Calculated properties

crystal & symmetry & theory & average volume per atom [Å^3/atom] & expt. \\
\hline
W₃Os₂SiC & Fd3̄m & GGA-PBEsol & 13 & - \\
KSc(CO₃)₂ & R3̄ & r2SCAN meta-GGA & 13 & - \\
BaSb2Te4 & Pnma & r2SCAN+rVV10 & 35 & - \\
Pb₈Ti₁₅MoO₄₀ & Cm & r2SCANh & 14 & - \\
Y7TiGeW7O32 & P1 & r2SCAN+U & 13 & - \\
Ag3NbO4 & P-1 & r2SCAN meta-GGA & 14 & - \\
LuPa₃N₄ & Cmmm & r2SCAN meta-GGA & 15 & - \\
barium aluminosilicate & P4₂22 & GGA-PBEsol & 17 & BaAl2Si2O8 (P21/c): volume 14.35 Å³/atom (diffraction) \\
Rb₂Hf₆N₉ & P3̄1m & r2SCAN meta-GGA & 15 & - \\
Cd₂Ir₂O₇ & Fd3̄m & r2SCAN meta-GGA & 12 & - \\
PbHfTi2O8 & C2/c & r2SCAN+rVV10 & 11 & - \\
chalcopyrite BeSiP₂ & - & r2SCAN meta-GGA & 17 & - \\
RhPtBi₂ & P3̄m1 & OFR2 & 22 & - \\
LaInBiN & R3m & HSE06 hybrid DFT & 26 & - \\
KZr₄Cu₂Si₄P₂Se₂F & P4̄m2 & r2SCAN+rVV10 & 18 & - \\
RbTiVS4 & Cm & r2SCAN meta-GGA & 24 & - \\